| Compound | Space group | Case | Method | Result | experiment |
|---|---|---|---|---|---|
| Mo2IrCu | P4mm | - | DFT (r2SCAN) | volume 14.4 Å³ per atom | - |
| B2NAs | P-4m2 | -3% uniaxial strain along [110] | DFT-PBE | volume 9.5 Å³ per atom | - |
| Hf3WAl2C2 | P3m1 | on the lattice of Ti3WAl2C2 | DFT-PBE | density of states within about 0.2 eV of the Fermi level 0.346 states/eV per atom | - |
| VRuSi | F-43m | - | MACE-MPA-0 (machine-learned potential) | shear modulus (Hill average) 56.82 GPa; Young's modulus (Hill average) 154.6 GPa; elastic constant C11 255.6 GPa; elastic constant C12 148.6 GPa; elastic constant C44 59.15 GPa; Poisson's ratio (Hill average) 0.360 | - |
| InBN2 | P-4m2 | under biaxial strain of +0.5% in the (110) plane | DFT-PBEsol | lattice constant a 2.916 Å; lattice constant c 4.668 Å; density 6.429 g/cm³; mean distance to the nearest neighbour 1.777 Å; shortest distance from In to its first shell of neighbours 2.112 Å; longest distance from In to its first shell of neighbours 2.112 Å | - |
| K3AuO | Pm-3m | at 4.5 GPa | DFT-PBE | calculated band gap 0.38 eV | - |
| potassium fluoride | Fm-3m | - | PBEsol+D3(BJ) | volume 17.9 Å³ per atom | volume 19.11 Å³/atom (diffraction) |
| cubic strontium difluoride | Fm-3m | under biaxial strain of +0.75% in the (110) plane | WC | energy relative to the unstrained cell 0.662 meV/atom; mean in-plane stress, positive in tension 0.928 GPa | - |